Compound	Space group	Case	Functional	Remark	Result	lab value
gallium selenide (GaSe)	-	neutral Se vacancy (VSe) in a sheet, under -0.8% of biaxial strain in its plane, 36-atom cell	HSE06@PBE	doubtful	electron affinity 4.46 eV	-
zinc tin arsenide (ZnSnAs2)	P-4m2	Au incorporated on the Zn sublattice (AuZn), 1 in 8	PBEsol+D3	-	calculated gap between filled and empty levels 0.000 eV	-
ferroelectric LiTaO3(11-20) surface	R3c	7.7 Å film	PBEsol	-	mean distance to the nearest neighbour 1.895 Å; distance between the film's outermost nuclei 7.662 Å; shortest distance between two atoms 1.779 Å	-
RbLuOS(11-20) surface	R3m	7.4 Å film	MACE-MPA-0 (machine-learned potential)	-	surface energy 0.28 J/m²	-
Ta3Ge5Si	C2	-	PBE	-	lattice constant a 4.975 Å; lattice constant b 8.615 Å; lattice constant c 6.765 Å	-
3R-NbS2	-	-	PET-OMAD-S (machine-learned potential)	doubtful: it includes the strain energy of another functional's geometry	formation energy -1.12 eV per atom	NbS2 (phase not stated): formation enthalpy = -356 kJ/mol, or -1.23 eV/atom (298.15 K)
4H-CdI2	P63mc	sheet, 2 layers	r2SCAN+D3(BJ)	-	electron effective mass 0.46 electron masses	-
ordered Sn0.5Si0.5O2	C222_1	-	PBE+D3(BJ)	doubtful: it includes the strain energy of another functional's geometry	formation energy -2.08 eV per atom	-
zincblende Si0.5Ge0.5(110) surface	-	9.8 Å film, hydrogen-capped	PBE0@PBE	-	calculated smallest direct gap 2.310 eV	-
sodium bismuth fluoride (NaBiF4)	R-3m	(11-20) face, 4.1 Å film	PBEsol	doubtful: it includes the strain energy of another functional's geometry	surface energy 0.22 J/m²	-
ordered Ga0.5Al0.5As(11-20) surface	P3m1	16.0 Å film	LDA	-	ionization energy 5.29 eV	-
rocksalt TiN	-	neutral O at an interstitial site (O(i)), 32-atom cell, N-rich	RPBE	doubtful: it includes the strain energy of another functional's geometry	formation energy 2.91 eV	-
europium manganese cobalt arsenide (EuMnCoAs2)	I-4m2	(100) face, 7.9 Å film	PBEsol	-	surface energy 1.47 J/m²	-
α-PbO2-type SnO2(001) surface	-	13.1 Å film	PBE	doubtful: it includes the strain energy of another functional's geometry	surface energy 1.34 J/m²	-
Sb2Se3	Pnma	sheet, 1 layer	HSE06@PBE	-	ionization energy 5.48 eV	Sb2Se3 (orthorhombic, Pbnm setting, Pnma): ionisation energy = 5.13 eV ((100) face, XPS valence band edge and secondary electron cut-off)
cobalt nickel silicide (Co3Ni2Si10)	C2/m	-	PBE	-	formation energy -0.45 eV per atom	-
NbRu2Al	P4/mmm	(110) surface, 8.7 Å film	PBE	doubtful: it includes the strain energy of another functional's geometry	surface energy 2.15 J/m²	-
GeSi2N4	P2_1/m	-	HSE06+D3(BJ)	-	calculated widest gap near the Fermi level 5.075 eV; calculated gap between filled and empty levels 5.075 eV	-
L12 Mg3Sn(111) surface	-	5.1 Å film	PBEsol	-	work function 3.78 eV	-
yttrium aluminum silicide (Y2AlSi2)	Immm	(100) face, 6.1 Å film	PW91	doubtful: it includes the strain energy of another functional's geometry	surface energy 1.39 J/m²	-
AgInSn intermetallic	P3m1	-	PET-OMAD-S (machine-learned potential)	-	lowest optical phonon at the zone centre (negative if imaginary) 58.63 cm⁻¹	-
ordered W0.25Mo0.75SeTe	Imm2	neutral F at an interstitial site (F(i)), 24-atom cell	rVV10	-	largest shift of a host atom 0.577 Å	-
Ti2CO	R-3m	(11-20) surface, 4.5 Å film	MACE-MPA-0 (machine-learned potential)	-	surface energy 2.82 J/m²	-
GeBiSbTe4	R3m	sheet, 2 layers	LDA	-	calculated smallest direct gap 0.467 eV	bulk GeBiSbTe4 (trigonal, R-3m): band gap = 0.2 eV